PtTe2 (space group P-3m1), +1% axial strain in the [11-20] direction by GGA-PBEsol -> volume 24.3 A^3/atom; vs experimental value: unstrained PtTe2 (P-3m1): volume 24.43 Å³/atom (diffraction)
SrZn2O3 (space group Immm) by MACE-MPA-0+D3(BJ) (machine-learned potential) -> volume 12.5 A^3/atom
BeCuAgGeTe4 (space group I-4) by r²SCAN -> volume 27.3 A^3/atom
Mg6LaSc (space group P4/mmm) by GGA-PBEsol -> volume 23.9 A^3/atom